When CsUO2(NO3)3 (cesium uranyl trinitrate) (R-3c) is calculated with r2SCAN meta-GGA, the distance to the next valence band is 0.00 eV.
When Y2Pd6Sn (P-3m1) is calculated with r2SCAN meta-GGA, the unscreened plasma energy of free electrons is 4.09 eV, the least unscreened plasma energy over polarisations is 3.10 eV, the lowest plasmon is 10.09 eV, the sunlight absorbed by an opaque piece is 41 %, the daylight through a 10 nm film is 22 % and the width of hyperbolic range is 0.00 eV.
We ran r2SCAN meta-GGA on Ba2LaIrO6 (Fm-3m) and found that its volume is 15.8 Å³ per atom.
When Pd8Ga2Sn (Immm) is calculated with r2SCAN meta-GGA, the colour CIELAB (L*) is 84, the colour CIELAB (a*) is -2, the colour CIELAB (b*) is 3 and the colour CIELAB (C*) is 3.
When Ce2AmO6 (P-3m1) is calculated with r2SCAN meta-GGA, the reflectance (450 nm) is 30 %, the reflectance (550 nm) is 20 %, the reflectance (633 nm) is 18 % and the reflectance (650 nm) is 19 %.
We ran r2SCAN meta-GGA on La3Mg7In4 (C2/m) and found that its volume is 26.4 Å³ per atom.
When YBi2O4Br (P4/mmm) is calculated with r2SCAN meta-GGA, the hole mass (in the ab plane) is 1.0 m_e and the hole mass (along c) is 0.89 m_e.
We ran r2SCAN meta-GGA on YMg2Au (Cmcm) and found that its elastic constant (C11) is 78.5 GPa, its elastic constant (C12) is 69.8 GPa, its elastic constant (C13) is 55.1 GPa, its elastic constant (C22) is 93.9 GPa, its elastic constant (C23) is 40.2 GPa and its elastic constant (C33) is 84.2 GPa.
We ran r2SCAN+U on W3O7F (Cmmm) and found that its plasma frequency is 3.89 eV, its rms Fermi velocity is 7.88 ×10⁵ m/s, its resistivity times mean free path is 26.2 ×10⁻¹⁶ Ω m², its lowest plasma frequency is 0.32 eV, its highest plasma frequency is 6.70 eV and its resistivity times mean free path along best axis is 8.81 ×10⁻¹⁶ Ω m².
When Ba2OSe (I-42d) is calculated with r2SCAN+rVV10 shifted to the HSE06 gap, the onset of direct absorption at 1 per μm is 3.53 eV, the computed onset above band gap is 0.14 eV, the onset of direct absorption at 10 per μm is 3.94 eV, the direct absorption at 589 nm is 0.00 per μm and the efficiency of an ideal solar cell 0.5 μm thick by direct absorption is 1.1 %.
We ran r2SCAN meta-GGA on pyrochlore neodymium tin oxide and found that its shear modulus is 94.7 GPa, its Young's modulus is 242 GPa, its Poisson ratio is 0.28, its density is 7.08 g/cm³, its hydrostatic bulk modulus is 181 GPa and its universal anisotropy index is 0.00. As measured, it has a bulk modulus of 199.2 GPa (powder, ultrasonic resonance).
When CaPd5 (P6/mmm) is calculated with r2SCAN meta-GGA, the interband ε2 (0.5 eV) is 38, the interband ε2 (0.75 eV) is 37, the interband ε2 (1 eV) is 50, the interband ε2 (1.25 eV) is 41, the interband ε2 (1.5 eV) is 27 and the interband ε2 (2 eV) is 16.
We ran r2SCAN meta-GGA on Sr6In5Al (Cmmm) and found that its elastic constant (C44) is 32.7 GPa, its elastic constant (C55) is 32.6 GPa and its elastic constant (C66) is 9.0 GPa.
When Li4PuO5 (I4/m) is calculated with r2SCAN meta-GGA, the energy above hull is 0.0 meV/atom, the cohesive energy is 4.83 eV/atom, the density is 6.01 g/cm³ and the formation energy with spin-orbit coupling is -2.507 eV/atom. In the lab, it shows a density of 5.84 g/cm³ (tetragonal).
When La2ScAu4Al3 (P-4m2) is calculated with r2SCAN meta-GGA, the states at the Fermi level per eV per atom of its element (La 5d) is 1.07, the states at the Fermi level per eV per atom of its element (La 4f) is 0.11, the states at the Fermi level per eV per atom of its element (Sc 3d) is 0.95, the states at the Fermi level per eV per atom of its element (Au 5d) is 0.080 and the states at the Fermi level per eV per atom of its element (Al 3p) is 0.48.
When C12H16GaNO5W (P-1) is calculated with r2SCAN+rVV10, the volume is 10.4 Å³ per atom.